We ran DFT-r2SCAN on Hf2SiAs3 (P-4m2) and found that its min. plasma freq. over all directions is 1.95 eV, its highest Drude plasma frequency along any direction is 4.54 eV, its RMS Fermi velocity v_F,rms is 6.18 10⁵ m/s, its ρλ figure of merit is 22.5 10⁻¹⁶ Ω m², its best-axis resistivity scaling figure of merit ρ_0 × λ is 16.9 10⁻¹⁶ Ω m² and its resistivity × electron MFP, worst axis is 68.6 10⁻¹⁶ Ω m².

We ran r²SCAN+rVV10 on defect chalcopyrite CdGa2Te4 and found that its average volume per atom is 32.0 Å³ per atom. Measurements on CdGa2Te4 (I-4) find a volume of 31.32 Å³/atom (diffraction).

We ran DFT-r2SCAN on BaZnSbP (Imm2) and found that its average volume per atom is 26.5 Å³ per atom.

We ran DFT-HSE06 on InGaSi2S2 (P21/m) and found that its ΔH_f is -0.44 eV atom⁻¹.

We ran DFT-r2SCAN on Na2NiSe2 (Cmc21) and found that its D_calc is 4.11 g/cm³, its ΔE vs. competing phases is 14 meV/atom and its cohesive energy (E_coh) is 3.25 eV atom⁻¹.

We ran r²SCAN+D4 on HfSeS2 (Pm) and found that its D_calc is 6.18 g/cm³ and its ΔE vs. competing phases is 33 meV/atom.

When CaPd2Zn3 (P6/mmm) is calculated with DFT-PBEsol, the intrinsic resistivity at 300 K is 9.8 μΩ·cm.

When ordered K0.2Na0.8I0.8Cl0.2 (I4/m) is calculated with r²SCAN+rVV10, the calculated E_g (direct) is 4.43 eV.

We ran DFT-PBEsol on Sr2YbTl2H2 (I4/mmm) and found that its phonon-limited resistivity along the most conductive direction at room temperature is 18.60 μΩ·cm, its resistivity anisotropy ρ_max/ρ_min is 4.30, its Ziman resistivity ρ_e-ph at T = 77 K is 5.83 μΩ·cm and its temperature coefficient of the phonon-limited resistivity at room temperature is 0.34 % per K.

We ran DFT-r2SCAN on Tl4HgI4Br2 (P4/mnc) and found that its average volume per atom is 36.9 Å³ per atom.

We ran r²SCAN+rVV10 on KZnAs (P63/mmc) and found that its D_calc is 3.87 g/cm³, its ΔE vs. competing phases is -100 meV/atom and its cohesive energy (E_coh) is 2.48 eV atom⁻¹.

We ran DFT-r2SCAN on ordered Rb0.5Na0.5MgF3 (Pmc21) and found that its total (electronic + ionic) dielectric constant is 10.5.

We ran r²SCAN, averaged at 300 K on CaTa2O6 (Pnma) and found that its average effective mass of holes is 6.48 m_0.

When monoclinic Li2SO4 is calculated with r²SCAN+rVV10, the calculated E_g (direct) is 6.94 eV.

When Li2NiSi (R-3m) is calculated with DFT-r2SCAN, the average volume per atom is 11.8 Å³ per atom.

We ran DFT-r2SCAN on PaPt2B2C (I4/mmm) and found that its net spin moment is 0.00 Bohr magnetons per atom.